IrRh (space group #59), neutral Ir vacancy defect (Vac_Ir), 32-atom cell, Ir-rich
functional: LDA
remark: doubtful: it includes the strain energy of another functional's geometry
formation energy E_f: 2.78 eV

Ga2Sn2Bi (space group #139)
functional: WC
E_form: 0.06 eV/atom

thallium tin trichloride (TlSnCl3) (space group #148), substitutional Ga on the Sn site (Ga_Sn), 1 in 6
functional: LDA
theoretical max. energy gap near EF: 1.632 eV
theoretical highest occupied to lowest unoccupied eigenvalue gap: 0.193 eV

Ni3Ge4 (space group C2/m), (001) surface, 9.3 Å film
functional: PBEsol
theoretical energy band gap: 0.00 eV

CdHg2Te3 (space group #22)
functional: HSE06
density of states within about 0.2 eV of the Fermi energy: 0.317 states/eV per atom

LiCrSe2 (11-20) (space group #166), 7.3 Å film
functional: r2SCAN
net spin moment: 0.75 μB/atom

Sc6P2Te3S (space group #2), substitutional As on the P site (As_P), 1 in 6
functional: r2SCAN
lattice parameter a: 3.902 Å
cell length b: 8.011 Å
lattice parameter c: 8.911 Å
doped-site bond distance d_avg, averaged over the 6 nearest neighbours: 2.690 Å
relative change in volume per atom: 0.535 %

CaMn2Sb2 (space group P-3m1)
functional: PBEsol
remark: not the ground state
density of states within about 0.2 eV of the Fermi energy: 1.102 states/eV per atom
spin polarization near EF: -39.28 %
maximum spin magnetic moment on a single atom: 2.952 Bohr magnetons
observed: ordered moment 3.38 μB (for Mn, by neutron diffraction, on a powder, where another study found 2.8 μB)

L10 VIr (space group P4/mmm)
functional: BEEF-vdW
density of states within about 0.4 eV of the Fermi energy: 1.093 states/eV per atom

Ba2Y2Bi2S (space group I4/mmm)
functional: HSE06
theoretical energy band gap: 0.00 eV

Ga12Sn3Sb6Te2S (space group #42)
functional: PBEsol
bulk elastic modulus: 47 GPa

CuBiHfS4 (space group #74), substitutional Zr on the Hf site (Zr_Hf), 1 in 4
functional: AM05
remark: doubtful: it includes the strain energy of another functional's geometry
ΔE_sub: 0.00 eV

LiFeCl4 (100) (space group #82), 5.6 Å film
functional: HSE06
EA: 5.15 eV

Ag2HgGeS3Te (010) (space group #8), 12.0 Å film
functional: PBEsol
surface energy γ: 0.29 J/m²

Pb4SnSe4Te (11-20) (space group #166), 4.3 Å film
functional: r2SCAN
EA: 3.27 eV

Ag2InGaTe4 (100) (space group #121), 12.5 Å film
functional: WC
remark: doubtful: it includes the strain energy of another functional's geometry
surface energy γ: 0.51 J/m²

Cu2InAlS3Te (space group #1)
functional: mBJ
theoretical energy band gap: 1.25 eV

Y4PdZn2Al (space group R-3m), (10-10) surface, 4.3 Å film
functional: LDA
remark: doubtful: it includes the strain energy of another functional's geometry
surface energy γ: 1.54 J/m²

Zr2Pd2Ag2InAl (space group #115), neutral In on the Pd site (In_Pd), 32-atom cell
functional: HSE12s
density of states within about 0.4 eV of the Fermi energy: 0.264 states/eV per atom

V6Ni3Pt (space group #38)
functional: PET-OMat-S (machine-learned potential)
E_form: -0.23 eV/atom

Ta2Co2AlSb (110) (space group #122), 8.2 Å film
functional: r2SCAN+rVV10
theoretical energy band gap: 0.00 eV

TaGa2Al (100) (space group #139), 7.6 Å film
functional: HSE06
theoretical energy band gap: 0.00 eV

Ba2WO3F4 (space group Cc), H substituting for O (site 2 of 3), 1 in 12
functional: r2SCAN
ΔE_sub: 4.23 eV

Co4W2Si3Ge (space group #38)
functional: PBEsol
mean atomic volume: 12.4 Å³ per atom